DFT results

Crystal; Space group; Method; Calculated band gap [eV]; lab value
Li₂MgCdSb₂; P4̄m2, #115; an optimally tuned hybrid with spin-orbit coupling; 1.6; -
MgZnO2; I41/amd; hybrid DFT (HSE06); 3.8; MgZnO2 (alloy, P63mc): band gap 4.5 eV (film)
NaCuHfS₃; Cmcm, #63; hybrid DFT (HSE06); 1.6; NaCuHfS3 (Pnma): band gap 1.5 eV (powder, diffuse reflectance)
PaPtP; P-6m2; DFT (PBEsol); 0.0; -
Ge2TeSe; R3m; hybrid DFT (HSE06); 0.8; -
TiCuHg₂; F4̄3m, #216; DFT (r2SCAN); 0.0; -
strontium thiocyanate; C2/c, #15; DD-r2SCANH with spin-orbit coupling; 5.7; -
lithium scandium oxide; I4₁/amd, #141; hybrid DFT (HSE06); 5.8; -
RbCuPdTe₅; P2₁/m, #11; DFT (r2SCAN); 0.9; -
K₃Cd₁₆; P4/nnc, #126; DFT (r2SCAN); 0.0; -
Ba₄Bi₂O; I4mm, #107; hybrid DFT (HSE06); 1.1; -
tritin octafluoride; C2/m, #12; hybrid DFT (HSE06); 4.6; -
Li4SrSb2; R-3m; hybrid DFT (HSE06); 1.2; -
TiNb₂; C2/m, #12; DFT (r2SCAN); 0.0; -
dilithium hexafluorozirconate; C2/c, #15; DFT (r2SCAN); 7.0; -
(C4H5O2N3)(NH3); P1; HSE06+D3; 3.3; -
CsTaB₂O₆; Pmn2₁, #31; DFT (r2SCAN); 4.0; -
RbMnBi; P4/nmm, #129; hybrid DFT (HSE06); 1.1; -
Sn₃(PO₄)F₃; R3, #146; hybrid DFT (HSE06); 4.9; optical gap 4.31 eV (at room temperature, by diffuse reflectance, on a powder)
Li3NbO4; Pmn21; GW (G₀W₀@r2SCAN); 8.2; -
Na₃BiO₄; P2/c, #13; hybrid DFT (HSE06); 2.6; band gap 2.61 eV (monoclinic, powder)
MgPtRh₂O₆; Cmmm, #65; DFT (r2SCAN); 0.0; -
CaMg₂Bi₂; P6₃/mmc, #194; hybrid DFT (HSE06); 0.8; -
K2TlCl3; Cmmm; hybrid DFT (HSE06); 3.8; -